Calculated properties

We ran r2SCAN+SOC on Zr2Au3In2 [R-3m] and found that its computed E_gap is 0.00 eV.
When B4P3Sb [Amm2] (+0.75% uniaxial strain along [001]) is calculated with GFN1-xTB (tight binding), the computed E_gap is 0.98 eV.
We ran hybrid DFT (HSE06) on Li2LaBiTe4 [P2/m] and found that its computed E_gap is 1.60 eV.
When Hf4SnPbAs6 [I-42m] (+1.6% biaxial strain in the (100) plane) is calculated with DFT (PBEsol), the computed E_gap is 0.00 eV.
When K3PS3 [R3m] is calculated with DD-r2SCANH, the computed E_gap is 4.66 eV.
We ran DFT (LDA) on InGaAl2P4 [I-4] and found that its computed E_gap is 1.53 eV.
When Mo3S4Se2 [Cm] is calculated with PBEsol+DMFT, the computed E_gap is 0.00 eV.
We ran DFT (PBEsol) on KSnS3 [P-1] (-4.5% biaxial strain in the (001) plane, other dimensions held) and found that its computed E_gap is 1.23 eV.
When Ca2Rh2Hg [Immm] (on the lattice of Ca2Rh2Zn) is calculated with DFT (PBEsol), the computed E_gap is 0.00 eV.
When CuPd [P3m1] is calculated with HSEsol+SOC, the computed E_gap is 0.00 eV. When CuPd (Pm-3m) is measured, the band gap is 0 eV (metallic, no gap).
We ran PBEsol+D3(BJ) on ZnHgSTe [Pmm2] and found that its computed E_gap is 0.00 eV.
We ran HISS on Li3BrCl2 [Imm2] and found that its computed E_gap is 7.01 eV.
When ordered PdGe0.5Si0.5 [Pmc2_1] is calculated with hybrid DFT (HSE06), the computed E_gap is 0.00 eV.
When silicon carbide [Imm2] (-1.5% biaxial strain in the (001) plane) is calculated with SCAN0, the computed E_gap is 1.99 eV. In the lab, unstrained SiC (8-layer polytype, P63mc) shows a band gap of 2.8 eV (optical).
When CsRbCa2P2 [P4mm] is calculated with RS-DDH, the computed E_gap is 2.48 eV.
When ordered SnS0.5Se0.5 [I4_1/amd] (at 2 GPa) is calculated with HSE03, the computed E_gap is 0.00 eV.
We ran HSE06+D3(BJ) on HgSe [Pnma] and found that its computed E_gap is 0.84 eV. Experiment gives HgSe (F-43m) a band gap of 0.0 eV (zero-gap material).
We ran hybrid DFT (HSE06) on wurtzite ZnO [P63mc] (+3.6% shear strain between [1-100] and [11-20]) and found that its computed E_gap is 2.45 eV. Measurements on unstrained ZnO (P63mc) find a band gap of 3.4 eV (298 K).
We ran HISS on Mg2Cd2SeTe3 [Fmm2] and found that its computed E_gap is 2.57 eV.
When TiZnGa [P-6m2] is calculated with LDA (VWN), the computed E_gap is 0.00 eV.
We ran vdW-DF-C09 on nickel disilicide [Fm-3m] and found that its computed E_gap is 0.00 eV.
When Ga3AlN3P [R3m] (+2% biaxial strain in the (0001) plane) is calculated with hybrid DFT (HSE06), the computed E_gap is 0.98 eV.
When GaSbSe4 [P-42c] (on the lattice of GaPSe4) is calculated with DFT (r2SCAN), the computed E_gap is 1.52 eV.
We ran HSE12s+SOC on TaTiCo6 [P4/mmm] and found that its computed E_gap is 0.00 eV.
We ran hybrid DFT (HSE06) on IrRhZnSn [F-43m] (on the lattice of IrRhZnGa) and found that its computed E_gap is 0.00 eV.
We ran GW (G0W0 from r2SCAN) on Ti2CN4 [P-3m1] and found that its computed E_gap is 1.81 eV.
When SrCu2GeS3Se [P1] is calculated with hybrid DFT (HSE06), the computed E_gap is 1.94 eV.
When Sc2FePd [P4/mmm] is calculated with WC, the computed E_gap is 0.00 eV.
When cubic perovskite BTO is calculated with hybrid DFT (HSE06), the computed E_gap is 3.25 eV. Experimentally, BaTiO3 (Pm-3m) has a band gap of 3.41 eV (thermal gap from high-temperature equilibrium conductivity (above 600 C), conductivity minimum vs PO2).
When TlNaCdO2 [C2/m] is calculated with MVS, the computed E_gap is 1.04 eV.
We ran HSE12s on GeSi2C2Sn [P3m1] (+5.4% shear strain between [1-100] and [11-20]) and found that its computed E_gap is 0.00 eV.
We ran hybrid DFT (HSE06) on lead(II) fluoride [Fm-3m] and found that its computed E_gap is 5.74 eV. In the lab, PbF2 (Fm-3m) shows a band gap of 5.0 eV (cubic).